HSE06@PBE gives Ca2ZrPbO6 (P4/mmm, no. 123) a computed E_gap of 3.74 eV.
LDA gives Al3AsSb2 (Imm2, no. 44) (under biaxial strain of +2.4% in the (001) plane, other dimensions fixed) (remark: without LO-TO splitting) a maximum zone-center phonon frequency (no LO-TO splitting) of 326 cm⁻¹.
Experiment gives unstrained AlTaO4 (C2/m) a volume of 11.73 Å³/atom (diffraction). PBE gives AlTaO4 (I41md) (+1.5% biaxial strain in the (001) plane) a mean atomic volume of 10.8 Å³ per atom.
PBEsol gives TaNbP2 (Pmm2) (+2% uniaxial strain along [010]) a unit-cell parameter a of 3.292 Å, a b of 3.382 Å, a lattice constant c of 11.22 Å, a mass per unit volume of 8.931 g/cc, a mean nearest-neighbour (NN) spacing of 2.518 Å and a smallest first-neighbour distance of niobium of 2.513 Å.
PBE predicts that Hf2ZrCN2 (I4/mmm) (-2.4% biaxial strain in the (001) plane) has an εzz (z normal to the (001) plane) of 1.066 %.
PBEsol gives HfGe2SiO8 (Cmmm, no. 65) (+3.6% strain along [010], no Poisson relaxation) a CBM effective mass of 0.31 m₀.
HSE06@PBE predicts that YAl5N6 (P3m1, no. 156) (ε_biax = +3% in the (11-20) plane) has a computed minimum direct energy gap of 3.840 eV.
PET-OMat-S+D3(BJ) (machine-learned potential) gives 4H-ZnS (P63mc) (+1.6% biaxial strain in the (10-10) plane) a ΔE vs. the undeformed cell of 4.071 meV per atom and a direction-averaged in-plane stress σip (positive for tension) of 2.107 GPa.
r2SCAN+rVV10 predicts that W3MoSSe7 (P3m1, no. 156) (under biaxial strain of +2% in the (0001) plane, other dimensions fixed) has a hole eff. mass (directional harmonic avg.) of 0.864 m₀.
Experiment gives Ni3Fe (phase not stated) an ordered moment of 2.97 μB (for Fe, ordered alloy, order about 0.9 assumed, neutron diffraction). SCAN predicts that Ni3Fe (P-6m2, no. 187) has a density of states N(E) averaged over approximately EF ± 0.2 eV of 0.786 states/eV per atom, an average vF of 3.928 10⁵ m/s, a spin polarization near the Fermi level of -64.79 % and a largest on-site spin moment of 2.852 μB.
PBEsol gives BaSnO2 (R3m, no. 160) (remark: doubtful: it includes the strain energy of another functional's geometry) a formation energy per atom of -1.84 eV atom⁻¹.
PBEsol gives MgSnO2 (P21/m, no. 11) (-0.5% uniaxial deformation along [010]) a computed E_gap of 1.70 eV.
PBE predicts that TaVO5 (P21/m, no. 11) (constrained to the TaNbO5 lattice) (remark: doubtful) has an average V-site bond length (6 nearest neighbors) of 1.996 Å.
vdW-DF-C09 predicts that MgCdTe2 (P3m1) has a frequency of the lowest Γ-point optical mode (negative values denote imaginary frequencies) of 23.07 cm⁻¹.
LDA gives Nb2AsP (Imm2) a mean atomic volume of 16.0 Å³ per atom.
revPBE predicts that NaInPCl (P-6m2) has a computed E_gap of 0.00 eV.
PBEsol predicts that Pt2AgCu (Fm-3m, no. 225) has a density of states N(E) averaged over approximately EF ± 0.2 eV of 1.022 states/eV per atom and an average vF of 3.007 10⁵ m/s.
PBEsol gives Pt4Ni4Ge3Si5 (Pm, no. 6) a mean atomic volume of 13.9 Å³ per atom.
PBE gives GeGa2Te4 (I-4m2, no. 119) a mean atomic volume of 28.7 Å³ per atom.
PET-OMat-S (machine-learned potential) predicts that SnGe3Si2N8 (Pm, no. 6) has a frequency of the lowest Γ-point optical mode (negative values denote imaginary frequencies) of 89.32 cm⁻¹.
PBEsol predicts that CSi2N4 (P21/m, no. 11) (+2% uniaxial deformation along [010]) (remark: doubtful) has a frequency of the lowest Γ-point optical mode (negative values denote imaginary frequencies) of -255.4 cm⁻¹.
In experiments on SnO2 (rutile, P42/mnm), the formation enthalpy is -138.8 kcal/mol. MACE-MPA-0 (machine-learned potential) predicts that SnO2 (Fddd) has a formation energy per atom of -1.43 eV atom⁻¹.
r²SCAN gives MgTe3 (P-421m, no. 113) (remark: doubtful: it includes the strain energy of another functional's geometry) a formation energy per atom of -0.30 eV atom⁻¹.
PBE predicts that Na4MgTe2Cl2 (I4/mmm, no. 139) (-2.25% uniaxial deformation along [110]) has a ΔE vs. the undeformed cell of 1.995 meV per atom and an applied uniaxial stress (σ > 0 for tension) of -1.092 GPa.
SevenNet-0 (machine-learned potential) predicts that Sr6CN2Se (P4/mmm) has a mean atomic volume of 26.0 Å³ per atom.
PBE gives NbTi3O8 (C222, no. 21) (ε_biax = -1% in the (001) plane) a longest O bond length in the first coordination shell of 2.015 Å and an εzz (z normal to the (001) plane) of 1.114 %.
PET-OMat-S (machine-learned potential) gives Cs3NbAl2Si3 (P-62m, no. 189) a Hill shear modulus of 14.32 GPa, a Hill Young's modulus EH of 37.00 GPa, a c11 of 74.50 GPa, a c12 of 42.11 GPa, a c13 of 6.58 GPa and a c33 of 37.90 GPa.
PBEsol gives Cd2MgTe3 (I-4m2) (remark: without LO-TO splitting) a maximum zone-center phonon frequency (no LO-TO splitting) of 261 cm⁻¹.
PBE+D3 gives stishovite (SiO2) (P42/mnm) an energy relative to the P3221 phase of 106.8 meV per atom.
r²SCAN gives Ta2NbSi6 (C222, no. 21) (ε_biax = -3% in the (001) plane) a computed E_gap of 0.00 eV.
HSE06 predicts that matlockite-type SrFBr (P4/nmm) (-3% uniaxial strain along [110], other dimensions held) has a computed E_gap of 6.46 eV.
Experiment gives unstrained BiAlO3 (perovskite, R3c) a density of 8.201 g/cm³ (from unit-cell volume). PBE predicts that BiAlO3 (R3m, no. 160) (+0.75% uniaxial deformation along [11-20]) has a lattice constant c of 6.787 Å, a mass per unit volume of 8.182 g/cc, a mean nearest-neighbour (NN) spacing of 1.958 Å, a smallest first-neighbour distance of bismuth of 2.276 Å, a longest Bi bond length in the first coordination shell of 2.293 Å and an average transverse strain of -0.179 %.